crystal  space group  system  method  remark  calculated smallest direct gap [eV]  expt.
Cd2SnGeO6  R3  on the lattice of Zn2SnGeO6  HSE  -  2.998  -
NaLaZr2O6  Cm  -  WC  -  3.738  -
ordered Ga₀.₅Al₁.₅O₃  R3, #146  under biaxial strain of -1.2% in the (0001) plane  HSE06@PBE  -  6.565  Ga0.5Al1.5O3 (alloy, R-3c): band gap = 7.88 eV (film, XPS energy-loss onset)
ordered Rb₀.₆Na₀.₄Br  I4/mmm, #139  under biaxial strain of +4.5% in the (001) plane  RPBE  -  3.838  -
MgSnS2  P4mm  -  SCAN  -  1.544  -
KLaHfTiO6  F-43m  at 4 GPa  rSCAN  -  2.886  -
NbS2Cl2  C2/m  -1.6% uniaxial strain along [100]  r2SCAN+D3(BJ)  -  1.669  -
W3MoSe4Te4  Pm  +3.6% shear strain between [001] and [010]  LAK  doubtful: the gap is so narrow that the bands may be crossed or inverted  0.121  -
lithium niobate (LiNbO₃)  Pm-3m, #221  -  GW (G₀W₀@PBE)  -  3.529  LiNbO3 (R3c): smallest direct gap = 4.3 eV (single crystal, 298 K, direct transition)
B2O3  R-3c  +3% biaxial strain in the (0001) plane  PBE0@PBE  -  7.312  -
alpha-lithium nitride  -  under biaxial strain of +2% in the (0001) plane, other dimensions fixed  GGA-PBEsol  -  1.252  -
ScRhLi₂O₄  P-3m1, #164  -  rev-vdW-DF2  -  1.292  -
BaAgF₃  Pm-3m, #221  -  WC  doubtful: the gap is so narrow that the bands may be crossed or inverted  1.986  -
ZnMgGe₂O₆  R3, #146  uniaxial [0001] strain of -0.8%  HSE06@PBE  -  4.969  -
TaInS₂Se₂  Pm, #6  under biaxial strain of +0.5% in the (100) plane  r2SCAN+rVV10  -  0.513  -
magnesium orthosilicate (Mg₂SiO₄)  Fd-3m, #227  -  PBE+D3  -  5.078  Mg2SiO4 (forsterite, olivine, Pnma): band gap = 8.8 eV (approximate)